ordered CdSe0.6Te0.4 (space group No. 44) by TASK -> calculated Eg 1.57 eV [expt.: CdSe0.6Te0.4 (hexagonal, P63mc): band gap = 1.55 eV (film, optical absorption)]
TiTaNbIr (space group No. 216) by HSE -> calculated Eg 0.00 eV
ordered SrGe0.5Si0.5N2 (space group No. 82), on the lattice of Ca2GeSiN4 by GGA-PBEsol -> calculated Eg 3.69 eV
In8Bi7P (space group No. 216) by DFT-LDA -> calculated Eg 0.00 eV
grossite (CaAl4O7) by HSE -> calculated Eg 5.83 eV
Rh2PtCu2Al3 (space group No. 35) by HSE12s -> calculated Eg 0.00 eV
Mg2PdAg (space group No. 123) by LDA+U+SOC -> calculated Eg 0.00 eV
Y2ZrN3 (space group No. 139) by HISS -> calculated Eg 0.00 eV
Al2BiSbTe4 (space group P2/m), on the lattice of Al2BiAsTe4 by r²SCAN -> calculated Eg 0.00 eV
In3Ga2N5 (space group R3m) by HISS -> calculated Eg 1.74 eV
MgZn5Te2Se4 (space group No. 8) by r²SCAN -> calculated Eg 1.28 eV
Sn2Zn2Se3Te (space group C2) by GGA-PBEsol -> calculated Eg 0.00 eV